PBE+D3 predicts that spinel In₂HgS₄ has a lattice constant a of 10.920 angstrom. In experiments on In2HgS4 (Fd-3m), a = 10.812 Å.
rVV10 predicts that cotunnite-type PbBr2 (space group Pnma) has a lattice constant a of 8.083 angstrom, a b-axis lattice constant of 4.792 angstrom and a c of 9.723 angstrom. Experimentally, PbBr2 (Pnma) has a = 8.068, b = 4.767, c = 9.466 Å (on the paper's own axes).
LDA predicts that Ni₁₂LaB₆ (space group Cmc2₁) has a lattice constant a of 9.413 angstrom, a b-axis lattice constant of 7.253 angstrom and a c of 10.853 angstrom. Experiment gives it a = 9.598, b = 7.414, c = 11.075 Å (diffraction, on the paper's own axes).
BEEF-vdW gives orthorhombic Ca₂Ge a lattice constant a of 7.715 angstrom, a b-axis lattice constant of 4.874 angstrom and a c of 9.107 angstrom. Measurements on Ca2Ge (Pnma) find a = 7.734, b = 4.834, c = 9.069 Å (diffraction, on the paper's own axes).